DFT results

The (11-20) surface plane of GeS (space group R3m, No. 160) (22.6 Å slab) was studied in HSE06, where its calculated energy band gap equals 0.91 eV. When bulk GeS (phase not stated) is measured, the band gap is 1.65 eV (direct).
AlBP2 (space group P-4m2, No. 115) was studied in HSE06, where its calculated energy band gap equals 1.43 eV.
The (100) surface plane of CoPdGe2 (space group P2_1, No. 4) (14.3 Å slab) was studied in PBEsol, where its calculated energy band gap equals 0.00 eV.
Within r2SCANh, GeSi2O6 (space group C2, No. 5) is found to have a calculated energy band gap of 5.99 eV.
Al3Ga3P2As3Sb (space group Cm) was studied in SCAN, where its calculated energy band gap equals 0.93 eV.
Within HSEsol, WSSe (space group P-3m1, No. 164) is found to have a calculated energy band gap of 1.19 eV. In experiments on WSSe (P3m1), the optical gap is 1.9 eV (film, 1 layer, 0 K, photoluminescence).
SeS2 (space group C2, No. 5) was studied in PBE+D3(BJ), where its calculated energy band gap equals 1.41 eV.
Within r²SCAN, WSiGe (space group P3_212, No. 153) (remark: doubtful: so small a gap may close between the k-points) is found to have a calculated energy band gap of 0.02 eV.
A 2D form of Ge2SbScSe5 (space group P3m1, No. 156) (2 monolayers) was studied in rev-vdW-DF2, where its calculated energy band gap equals 0.00 eV.
Within PBE+SOC, the (001) surface plane of rock-salt SrO (10.4 Å slab) (remark: doubtful: the pseudopotential, basis or grid may have caused an error) is found to have a calculated energy band gap of 2.59 eV. In the lab, bulk SrO (Fm-3m) shows a band gap of 5.7 eV.
Within r2SCAN+D3(BJ)-ATM+SOC, a (110) film of HfSi2 (about 11 Å thick) is found to have a calculated energy band gap of 0.00 eV.
The (101) surface of MoN (space group I4/mmm) (8.3 Å film) was studied in PBE, where its calculated energy band gap equals 0.00 eV. Measurements on bulk MoN (phase not stated) find a band gap of 0 eV (a metal, no gap).
The (100) surface plane of ordered SnS0.5Se0.5 (space group Pmn2_1, No. 31) (8.2 Å slab) was studied in HSE06, where its calculated energy band gap equals 1.46 eV.
A 2D form of ordered In0.5Ga0.5Se (space group Cm, No. 8) (thickness 1 layer) was studied in HSE06@PBE, where its calculated energy band gap equals 2.36 eV.
A 2D form of ordered InSe0.5S0.5 (space group C2/m, No. 12) (2 monolayers) was studied in LDA, where its calculated energy band gap equals 1.49 eV.
The (110) surface plane of B2 FeRh (8.4 Å slab) was studied in RPBE, where its calculated energy band gap equals 0.00 eV.